Calculated properties

MACE-MPA-0 (machine-learned potential) gives cubic LiCaHfNbO<sub>6</sub> [F-43m, cubic] a V/N of 13 Å3/atom. PBE+D3(BJ) gives rhombohedral Ta<sub>4</sub>SnSe<sub>10</sub> (tantalum tin selenide) [R3m, rhombohedral] (biaxial ε<sub>∥</sub> = -1.2%, (0001) plane) a V/N of 22 Å3/atom. GFN1-xTB (tight binding) gives Ga2AlAs3 [Imm2] (-1.6% biaxial strain in the (001) plane) a V/N of 23 Å3/atom. GFN1-xTB (tight binding) gives CSi3 [P3m1] a V/N of 16 Å3/atom. r²SCAN predicts that rhombohedral ordered In<sub>0.4</sub>Ga<sub>0.2</sub>Al<sub>0.4</sub>P [R3m, rhombohedral] has a V/N of 22 Å3/atom. PBEsol predicts that Ag2TeO3 [C2/m] (-2% uniaxial strain along [100]) has a V/N of 18 Å3/atom. Experiment gives unstrained Ag2TeO3 (P21/c) a volume of 15.13 Å³/atom (diffraction). PBEsol gives hexagonal Al-Nb compound AlNb<sub>2</sub> [P6<sub>3</sub>/mmc, hexagonal] a V/N of 17 Å3/atom. PBEsol gives YNbO4 [P21/c] (+2.4% biaxial strain in the (001) plane) a V/N of 13 Å3/atom. Experiment gives unstrained YNbO4 (C2/c) a volume of 12.36 Å³/atom (diffraction). PBE+D3(BJ) gives cubic tin ditelluride [Fd-3m, cubic] a V/N of 32 Å3/atom. PET-OMat-S (machine-learned potential) gives monoclinic ordered In<sub>0.375</sub>Ga<sub>0.5</sub>Al<sub>0.125</sub>As [Pm, monoclinic] (biaxial ε<sub>∥</sub> = +2%, (001) plane) a V/N of 27 Å3/atom. PBE gives antiperovskite Ti<sub>3</sub>AlN (biaxial ε<sub>∥</sub> = -0.75%, (001) plane) a V/N of 14 Å3/atom. PBEsol gives cubic NaMo<sub>2</sub>O<sub>4</sub> (sodium molybdenum oxide) [Fd-3m, cubic] (remark: not the ground state) a V/N of 12 Å3/atom. CHGNet 0.3.0 (machine-learned potential) predicts that hexagonal tantalum nitride [P6<sub>3</sub>mc, hexagonal] (at 8 GPa) (remark: doubtful: it relaxed to a cell whose proportions differ from the given one's by over 8%) has a V/N of 13 Å3/atom. Experiment gives TaN (P6/mmm) at ambient pressure a volume of 11.31 Å³/atom (diffraction). PBE gives monoclinic Si<sub>11</sub>C [Pm, monoclinic] a V/N of 19 Å3/atom. PBEsol gives trigonal TiW<sub>2</sub>CN<sub>2</sub> [P3m1, trigonal] (at 2 GPa) a V/N of 12 Å3/atom. PET-OMAD-S (machine-learned potential) predicts that boron carbide (B<sub>13</sub>C<sub>2</sub>) (at 8 GPa) has a V/N of 7 Å3/atom. rigid-ion Morse (force field) gives orthorhombic ordered Sn<sub>0.5</sub>Ge<sub>0.5</sub>O<sub>2</sub> [Pmn2<sub>1</sub>, orthorhombic] (biaxial ε<sub>∥</sub> = +1%, (010) plane) a V/N of 11 Å3/atom. r²SCAN gives rock-salt calcium telluride (uniaxially strained by -2% along [001]) a V/N of 32 Å3/atom. Experimentally, unstrained CaTe (Fm-3m) has a volume of 31.93 Å³/atom (diffraction). r²SCAN gives monoclinic ordered CdSe<sub>0.25</sub>S<sub>0.25</sub>Te<sub>0.5</sub> [Pm, monoclinic] (biaxial ε<sub>∥</sub> = +2.4%, (001) plane) a V/N of 32 Å3/atom. SevenNet-l3i5 (machine-learned potential) gives trigonal Nb<sub>5</sub>MoC<sub>3</sub>N<sub>3</sub> [P3m1, trigonal] (biaxial ε<sub>∥</sub> = -1.5%, (0001) plane) a V/N of 11 Å3/atom. r²SCAN+rVV10 gives tetragonal LaOBiSe<sub>2</sub> [P4/nmm, tetragonal] a V/N of 25 Å3/atom. PET-OMat-S (machine-learned potential) predicts that α-nickel(II) sulfide has a V/N of 13 Å3/atom. In the lab, it shows a volume of 13.71 Å³/atom (300 K, diffraction). PBE predicts that tetragonal InBAs<sub>2</sub> [P-4m2, tetragonal] (biaxial ε<sub>∥</sub> = +3%, (001) plane) has a V/N of 22 Å3/atom. PBEsol predicts that cubic aluminum antimonide has a V/N of 29 Å3/atom. In experiments on AlSb (F-43m), the volume is 28.86 Å³/atom (diffraction). LDA gives zinc-blende gallium antimonide a V/N of 28 Å3/atom. PET-OMat-S (machine-learned potential) predicts that tetragonal Pb<sub>2</sub>BiVO<sub>6</sub> (lead bismuth vanadium oxide) [P4/mmm, tetragonal] (at 2 GPa) (remark: not the ground state) has a V/N of 15 Å3/atom. Measurements on Pb2BiVO6 (Pc) at ambient pressure find a volume of 16.36 Å³/atom (diffraction). PBEsol gives rhombohedral Bi<sub>2</sub>RuFeO<sub>6</sub> (bismuth ruthenium iron oxide) [R3, rhombohedral] a V/N of 12 Å3/atom. r²SCAN predicts that Si2GeO6 [C222] (-2% biaxial strain in the (010) plane) has a V/N of 14 Å3/atom. PET-OMat-S (machine-learned potential) gives NaLiNb2O6 [R3] a V/N of 12 Å3/atom. SevenNet-0 (machine-learned potential) gives β-potassium carbonate [C2/c, monoclinic] a V/N of 16 Å3/atom. When K2CO3 (P21/c) is measured, the volume is 15.71 Å³/atom (diffraction). CHGNet 0.3.0 (machine-learned potential) predicts that tetragonal La<sub>2</sub>FeScO<sub>6</sub> (lanthanum iron scandium oxide) [P4/mmm, tetragonal] has a V/N of 13 Å3/atom. r²SCAN+SOC predicts that CuAu-ordered GaSb<sub>0.5</sub>As<sub>0.5</sub> [P-4m2, tetragonal] (biaxial ε<sub>∥</sub> = -0.5%, (001) plane) has a V/N of 26 Å3/atom.